{"formula": "VNbCN", "sg": "P3m1", "xc": "DFT (r2SCAN)", "volume [Å³ per atom]": 10}
{"formula": "Zn2NCl", "sg": "P3m1", "xc": "DFT (LDA)", "calculated smallest direct gap [eV]": 0.168, "observed": "Zn2NCl (Pna21): band gap 3.21 eV"}
{"formula": "SrCdO2", "sg": "R-3m", "case": "lattice fixed to that of SrCaO2", "xc": "DFT-PBE", "elastic constant C33 [GPa]": 153.0, "elastic constant C44 [GPa]": 20.32, "Poisson's ratio (Hill average)": 0.396, "longitudinal speed of sound in a polycrystal [km/s]": 4.317, "transverse speed of sound in a polycrystal [km/s]": 1.791, "elastic Debye temperature [K]": 239.0}
{"formula": "SnPbSi6", "sg": "R3m", "xc": "DFT (LDA)", "remark": "doubtful: the gap is so narrow that the bands may be crossed or inverted", "calculated smallest direct gap [eV]": 0.115}
{"formula": "SiGe5N8", "sg": "Pm", "case": "+1.5% uniaxial strain along [001]", "xc": "DFT-PBEsol", "volume [Å³ per atom]": 12}
{"formula": "ScAu2", "sg": "I4/mmm", "xc": "DFT-PBE", "density [g/cm³]": 13.01, "mean distance to the nearest neighbour [Å]": 2.884, "lattice constant a [Å]": 3.564, "lattice constant c [Å]": 8.819, "mean distance from the Au site to its 10 nearest neighbours [Å]": 2.925, "observed": "a = 3.508, c = 8.725 Å (MoSi2 type)"}
{"formula": "perovskite SrBiO3", "case": "+4.5% biaxial strain parallel to (001), zero out-of-plane strain", "xc": "DFT (r2SCAN)", "mean distance to the nearest neighbour [Å]": 2.283, "shortest distance from Bi to its first shell of neighbours [Å]": 2.147, "longest distance from Bi to its first shell of neighbours [Å]": 2.431}
{"formula": "InAlO3", "sg": "R32", "xc": "revPBE+D3(BJ)", "elastic constant C33 [GPa]": 285.8, "elastic constant C44 [GPa]": 79.72, "Poisson's ratio (Hill average)": 0.301, "longitudinal speed of sound in a polycrystal [km/s]": 7.244, "transverse speed of sound in a polycrystal [km/s]": 3.864, "elastic Debye temperature [K]": 582.8}